Simulation summary

compound & symmetry & system & experimental value & functional & remark & result \\
\hline
barium manganese arsenide (BaMn2As2) & I4/mmm & - & BaMn2As2 (tetragonal ThCr2Si2-type, I4/mmm): ordered moment 3.88 μB (for Mn, 10 K, neutron powder diffraction) & PBE & not the ground state & N(E) within ~0.2 eV of EF 0.706 states/eV per atom; spin polarisation near the Fermi level -15.64 %; highest spin moment of any atom 1.843 Bohr magnetons \\
InPtZn & Imma & +1.2% uniaxial strain along [001] & - & LDA (VWN) & - & N(E) within ~0.2 eV of EF 0.331 states/eV per atom \\